Calculated properties

With HSE06, we obtain for monoclinic yttrium bismuth oxide (YBiO₄) in P2/c a computed band gap of 2.16 eV.

Calculations on Cu2AuAsSe4 in I-42m with r²SCAN+D4 yield a computed band gap of 0.00 eV.

With HSE03, we obtain for orthorhombic intermetallic Zr₂Zn₂Sn in Cmmm a computed band gap of 0.00 eV.

With DD-PBE0, we obtain for monoclinic Zn₇Se₂S₄Te in Cm a computed band gap of 1.86 eV.

Calculations on triclinic gallium selenide (GaSe₂) in P1̄ with r²SCAN+D4 yield a computed band gap of 0.73 eV.

Calculations on hexagonal hafnium zirconium molybdenum nitride (HfZr₂MoN₄) in P6̄m2 with HSEsol yield a computed band gap of 0.00 eV.

With r²SCAN, we obtain for rhombohedral copper tin antimonide (Cu₄SnSb) in R3̄m a computed band gap of 0.00 eV.

As measured, unstrained AlAs (zincblende, F-43m) has a band gap of 2.15 eV (300 K, indirect). With HISS, we obtain for zinc-blende AlAs in F4̄3m (+1.5% equibiaxial strain in (110), other strain components zero) a computed band gap of 2.34 eV.

Calculations on tetragonal barium silver sulfide (BaAg₂S₂) in I4/mmm with LDA yield a computed band gap of 0.82 eV.

Experiment gives AgGaSe2 (I-42d) a band gap of 1.83 eV (direct). With LAK, we obtain for orthorhombic silver gallium selenide (AgGaSe₂) in Pmn2₁ a computed band gap of 0.00 eV.

When unstrained ZnTa2O6 (Pbcn) is measured, the band gap is 4.36 eV. With PBEsol, we obtain for trirutile ZnTa₂O₆ (-3% axial strain in the [001] direction) a computed band gap of 3.00 eV.

With HSE06, we obtain for rhombohedral intermetallic Ba₂CoGa in R3m a computed band gap of 0.00 eV.

With HSE06, we obtain for trigonal InGa₃P₃Sb in P3m1 (under biaxial strain of +0.8% in the (112̄0) plane) a computed band gap of 0.31 eV.

With HSE06, we obtain for tetragonal Li₂BaSiS₄ in I4̄2m (lattice fixed to that of Li₂RaSiS₄) a computed band gap of 3.78 eV.

With LAK, we obtain for Ti2RhPtGa2 in P-6m2 (+2.4% biaxial strain in the (0001) plane, other dimensions held) a computed band gap of 0.00 eV.

Calculations on tetragonal indium gallium aluminum arsenide (InGa₂Al₂As₅) in I4̄m2 (-3% axial strain in the [110] direction) with revTPSS yield a computed band gap of 0.74 eV.

Calculations on orthorhombic potassium aluminum oxide (KAlO₂) in Pna2₁ with TM yield a computed band gap of 3.99 eV.

Calculations on BaSiTe3 in C2/m with revM11 yield a computed band gap of 6.10 eV.

Calculations on monoclinic rubidium potassium sodium iodide (RbK₂NaI₄) in P2/m with GW (G0W0 from r²SCAN) yield a computed band gap of 6.22 eV.

With HSE06, we obtain for tetragonal CdSiSb₂ in I4̄2d a computed band gap of 0.85 eV.

Calculations on Cs2KNaOI2 in Immm with HSE06 yield a computed band gap of 2.77 eV.

Calculations on rhombohedral Ra₂LaSbO₆ in R3̄ with HSE06 yield a computed band gap of 5.59 eV.

With HSE06, we obtain for orthorhombic niobium vanadium molybdenum boride (NbV₂MoB₄) in Amm2 a computed band gap of 0.00 eV.

Calculations on tetragonal copper manganese arsenide (CuMnAs) in P4/nmm (under biaxial strain of -2% in the (001) plane) with PBEsol+SOC (remark: not the ground state) yield a computed band gap of 0.00 eV.

With PBEsol+D3(BJ), we obtain for orthorhombic K₂LiI₂Br in Immm a computed band gap of 3.71 eV.

With optPBE-vdW, we obtain for Sr2Rh in Fm-3m a computed band gap of 0.00 eV.

With rSCAN, we obtain for orthorhombic intermetallic MoAl in Cmmm (lattice fixed to that of NbAl) a computed band gap of 0.00 eV.

With HSE06, we obtain for cubic tungsten telluride (W₃Te) in Pm3̄n (lattice fixed to that of Nb₃Te) a computed band gap of 0.00 eV.

Calculations on cubic yttrium titanium oxide (Y₃TiO) in Pm3̄m (lattice fixed to that of Y₃ZrO) with HSE06 yield a computed band gap of 0.00 eV.

Calculations on orthorhombic intermetallic NbNiIrPt in Pmmm with HSE06 yield a computed band gap of 0.00 eV.

Calculations on In3Al2AsSb4 in R3m (at 2 GPa) with HSE12 yield a computed band gap of 0.65 eV.

As measured, unstrained Ag0.5Ga0.5Ge0.5Se2 (alloy, I-42d) has a band gap of 1.85 eV (optical absorption). With GW (G0W0 from HSE06), we obtain for tetragonal AgGaGeSe₄ in I4̄ (+2.4% uniaxial deformation along [100], cell otherwise fixed) a computed band gap of 2.50 eV.